DFT results

formula, symmetry, case, theory, remark, result, measured
AgAlO2, "Pna21, no. 33", "Ga_Ag, Ga doping level: 12.5%", DFT-LDA, -, calculated widest band gap in the vicinity of the Fermi level 1.013 eV; calculated electronic gap between occupied and empty levels 1.013 eV, "undoped AgAlO2 (orthorhombic β, Pna21): band gap = 2.95 eV"
rocksalt YN, "Fm-3m, no. 225", "Ag_Y, 1 of 16 replaced", HSE, doubtful, calculated widest band gap in the vicinity of the Fermi level 0.945 eV; net spin magnetic moment per cell 0.250 Bohr magnetons; highest spin magnetic moment among all atomic sites 0.020 Bohr magnetons, undoped YN (Fm-3m): band gap = 1.5 eV
WMo3S7Se, "Cm, no. 8", "neutral V_S (site 6 of 7), 24-site supercell", r2SCAN+D3(BJ), -, calculated widest band gap in the vicinity of the Fermi level 0.389 eV; calculated electronic gap between occupied and empty levels 0.389 eV, -
CdInGaO4, "Cm, no. 8", "neutral V_Cd, 28-site supercell", B1WC, "doubtful: the moment doesn't fit the electron count, so bands are partly filled on this k-mesh", calculated widest band gap in the vicinity of the Fermi level 0.749 eV; calculated electronic gap between occupied and empty levels 0.000 eV; net spin magnetic moment per cell 1.5 Bohr magnetons; highest spin magnetic moment among all atomic sites 0.385 Bohr magnetons, -
CuInHf2O6, "R3, no. 146", "neutral V_In, 40-site supercell", RS-DDH, -, calculated widest band gap in the vicinity of the Fermi level 1.867 eV; calculated electronic gap between occupied and empty levels 1.165 eV; net spin magnetic moment per cell 3 Bohr magnetons; highest spin magnetic moment among all atomic sites 0.747 Bohr magnetons, -
spinel CdIn2O4, "Fd-3m, no. 227", "Bi_In, 1 of 8 replaced", DD-r2SCANH, -, calculated widest band gap in the vicinity of the Fermi level 2.268 eV; calculated electronic gap between occupied and empty levels 2.268 eV, -
W2SSe3, "P3m1, no. 156", -, HSEsol, -, calculated widest band gap in the vicinity of the Fermi level 1.101 eV; calculated electronic gap between occupied and empty levels 1.101 eV, -
H2CdO2, "Cm, no. 8", "Ag_Cd, 1 of 6 replaced", evGW0@r2SCAN, doubtful, calculated widest band gap in the vicinity of the Fermi level 2.894 eV, "H2CdO2 (P-3m1): band gap = 4.45 eV (nanostructure, 40 nm, optical absorption)"
Al5As4Sb, Cm, "Si substituting for As (site 2 of 4), 1 in 20", HSE, -, calculated widest band gap in the vicinity of the Fermi level 1.518 eV; calculated electronic gap between occupied and empty levels 0.000 eV, -
InGaN2, Cc, "neutral Cu interstitial, 32-atom cell", HSE, -, calculated widest band gap in the vicinity of the Fermi level 1.356 eV; calculated electronic gap between occupied and empty levels 0.000 eV, "In0.5Ga0.5N (alloy, wurtzite, P63mc): band gap = 1.75 eV (film, 295 K, optical absorption)"
CaFeGaO4, "Cmcm, no. 63", "neutral Li_i, 28-site supercell", GGA-PBEsol, -, calculated widest band gap in the vicinity of the Fermi level 1.235 eV; calculated electronic gap between occupied and empty levels 0.000 eV, -
Ga6AlP4As3, "Imm2, no. 44", -, HISS+SOC, -, calculated widest band gap in the vicinity of the Fermi level 2.214 eV; calculated electronic gap between occupied and empty levels 2.214 eV, -
NaTl3Br4, Cmmm, -, DSH, -, calculated widest band gap in the vicinity of the Fermi level 3.477 eV; calculated electronic gap between occupied and empty levels 3.477 eV, -
VB2F8, C2/m, -, HISS, -, calculated widest band gap in the vicinity of the Fermi level 6.775 eV; calculated electronic gap between occupied and empty levels 6.775 eV; highest spin magnetic moment among all atomic sites 2.478 Bohr magnetons, -
HCrO2, "Pc, no. 7", -, GGA-PBEsol, -, calculated widest band gap in the vicinity of the Fermi level 1.435 eV; calculated electronic gap between occupied and empty levels 1.435 eV, "HCrO2 (phase not stated): optical gap = 3.0 eV (n-type inner layer of passive film on Cr, pH 8.5 buffer, photocurrent spectroscopy)"
Hf2Zr2SnS10, "P-1, no. 2", "neutral Sn_Zr, 30-site supercell", HSE06+D3(BJ), -, calculated widest band gap in the vicinity of the Fermi level 1.519 eV; calculated electronic gap between occupied and empty levels 1.519 eV, -